Calculated properties

Within PBEsol, Au$_{8}$O$_{3}$S (P$\bar{4}$2m, no. 111) (+1.6% biaxial strain in the (001) plane, other dimensions held) is found to have a hole mass (harmonic mean over directions) of 0.293 m_e, an energy relative to the unstrained cell of 5.958 meV/atom and a mean in-plane stress, positive in tension of 3.166 GPa.

MgAg$_{2}$SiS$_{4}$ (P1, no. 1) was studied in PBEsol, where its hole mass (harmonic mean over directions) equals 0.613 m_e and its energy relative to the I-4 order equals 20.29 meV/atom.

BaMg2Bi2 (P-3m1) (on the lattice of BaMg2Sb2) was studied in GLLB-SC, where its theoretical band gap equals 1.55 eV.

Mn$_{2}$PbNb$_{2}$O$_{9}$ (Cmc2$_{1}$, no. 36) was studied in PBE+U, where its largest spin moment on one atom equals 3.960 μB.

HfPtSi (Pnma, no. 62) was studied in PET-OMat-S (machine-learned potential), where its formation energy equals -1.10 eV per atom.

Within PBE, rock-salt HfN (Fm-3m) (remark: doubtful) is found to have a mean distance to the nearest neighbour of 2.274 Å and a mean distance from the Hf site to its 6 nearest neighbours of 2.274 Å.

An isolated sheet of niobium disulfide (NbS$_{2}$) was studied in PBEsol (remark: doubtful), where its density of states within about 0.2 eV of the Fermi level equals 0.592 states/eV per atom.

Within PBE, NaLi7O4 (R-3m) is found to have a formation energy of -1.51 eV per atom.

Within rev-vdW-DF2, NbWS2Te2 (P3m1) (+3% uniaxial strain along [11-20], other dimensions held) is found to have a density of states within about 0.2 eV of the Fermi level of 0.633 states/eV per atom.

InGa$_{2}$AlO$_{6}$ (Cm, no. 8) (+1% biaxial strain in the (100) plane) was studied in PBE0@PBE, where its theoretical band gap equals 4.45 eV.

Within SevenNet-0 (machine-learned potential), PdCo$_{2}$Si$_{6}$ (P$\bar{3}$m1, no. 164) is found to have a bulk modulus of 160 GPa.

Within AM05, LaSiGeTaO$_{8}$ (I$\bar{4}$m2, no. 119) (-0.75% biaxial strain in the (100) plane) is found to have a theoretical smallest direct gap of 3.241 eV.

Within PBE+D3(BJ), ZrPtP2Cl2 (Pm) (+1% uniaxial strain along [100]) is found to have a volume of 20.8 Å³ per atom.

zirconium nitride (ZrN) (P6$_{3}$/mmc, no. 194) (-1% uniaxial strain along [1-100]) was studied in PBE, where its lowest optical phonon at the zone centre (negative if imaginary) equals 169.5 cm⁻¹.

Within PBEsol, Ta$_{2}$NbW$_{2}$C$_{5}$ (R$\bar{3}$m, no. 166) is found to have a lattice constant a of 3.114 Å, a lattice constant c of 38.19 Å, a density of 13.71 g/cm³, a mean distance to the nearest neighbour of 2.189 Å, a shortest distance from C to its first shell of neighbours of 2.162 Å and a longest distance from C to its first shell of neighbours of 2.228 Å.

Within optB88-vdW, Ni$_{2}$Zn$_{2}$SbAs (P4mm, no. 99) (-1.5% uniaxial strain along [001]) is found to have a volume of 15.3 Å³ per atom.

rock salt lead selenide was studied in GW (G0W0@PBE), where its theoretical band gap equals 0.60 eV. Experiment gives it a band gap of 0.27 eV (cubic, 300 K).

Within SevenNet-l3i5 (machine-learned potential), Hf3Zr2B4N (R3m) is found to have a volume of 13.8 Å³ per atom.

Within optB88-vdW, GeSnN$_{2}$ (R$\bar{3}$m, no. 166) is found to have a formation energy of 0.51 eV per atom.

Fe$_{2}$PtNi$_{9}$ (P4/mmm, no. 123) (+3% biaxial strain in the (001) plane) was studied in MACE-MPA-0 (machine-learned potential), where its volume equals 11.8 Å³ per atom.

Pt$_{4}$GeHf (P$\bar{6}$m2, no. 187) was studied in PET-MAD-S 1.6 (machine-learned potential), where its volume equals 16.3 Å³ per atom.

Within r2SCAN+D3(BJ)-ATM, BaSrHfZrO$_{6}$ (F$\bar{4}$3m, no. 216) is found to have a volume of 14.3 Å³ per atom.

TeMoO6 (P4/mbm) was studied in r2SCAN, where its theoretical band gap equals 0.58 eV.

Within PBE, IrCo$_{3}$Si$_{4}$ (R3, no. 146) (+2% uniaxial strain along [0001]) (remark: without LO-TO splitting) is found to have a highest zone-center phonon of 408 cm⁻¹.

Within PBE, PtNi$_{7}$Si$_{8}$ (Cm, no. 8) is found to have a density of states within about 0.4 eV of the Fermi level of 0.298 states/eV per atom.

Within r2SCAN, Cd$_{2}$ZnSSe$_{2}$ (I$\bar{4}$m2, no. 119) is found to have an elastic Debye temperature of 221.4 K.

Within HSE06@PBE, Al$_{2}$TaNbN$_{4}$O$_{2}$ (P1, no. 1) (+2% biaxial strain in the (001) plane) is found to have a theoretical smallest direct gap of 4.287 eV.

Within PBEsol, chalcopyrite silver gallium sulfide (remark: without LO-TO splitting) is found to have a highest zone-center phonon of 350 cm⁻¹. In the lab, it shows a highest zone-centre phonon of 368.3 cm⁻¹ (E(TO) mode).

gallium antimonide (GaSb) (P4/mmm, no. 123) (at 3 GPa) was studied in r2SCAN, where its density of states within about 0.2 eV of the Fermi level equals 0.430 states/eV per atom.

Ge$_{5}$C$_{3}$ (P$\bar{4}$3m, no. 215) was studied in PBE, where its lowest optical phonon at the zone centre (negative if imaginary) equals 136.1 cm⁻¹.

Within B3LYP, ScAl$_{2}$N$_{3}$ (Cm, no. 8) is found to have a theoretical band gap of 5.32 eV.

In$_{2}$PAs (P3m1, no. 156) was studied in PBE (remark: doubtful: the gap is so narrow that the bands may be inverted), where its hole mass (harmonic mean over directions) equals 0.055 m_e.